{"compound": "BaSi2O2N2", "space_group": "Pbcn, #60", "method": "an estimate of Ce³⁺'s light (PBEsol ΔSCF and a learned potential's force constants, scaled to measurement)", "estimated Ce³⁺ 5d→4f emission energy [eV]": 3.23}
{"compound": "Sr3Ga2O6", "space_group": "R-3c", "method": "r2SCAN", "formation energy from the elements [eV per atom]": -2.61}
{"compound": "Sb2Te3 (antimony tritelluride)", "space_group": "R-3m, #166", "method": "HSE06+D3", "magnetic moment [μB per atom]": 0.00}
{"compound": "Mn2VAl(210)", "space_group": "Fm-3m, #225", "method": "r2SCAN", "surface energy γ [J/m²]": 2.06}
{"compound": "V2Mo2O11", "space_group": "Pnma", "system": "element: O, u: Mo 1", "method": "r²SCAN+U with 1 eV on Mo", "O vacancy formation energy E_vac at the surface [eV]": 1.97}
{"compound": "YPaO4", "space_group": "I41/amd, #141", "method": "HSE06", "calculated Eg (direct) [eV]": 4.70, "calculated SOC-corrected band gap [eV]": 4.47}
{"compound": "Ba3Y4O9", "space_group": "R32", "method": "r2SCAN", "formation energy from the elements [eV per atom]": -3.46}
{"compound": "TlLa5Se8", "space_group": "I-4, #82", "method": "r²SCAN+rVV10", "magnetic moment [μB per atom]": 0.00}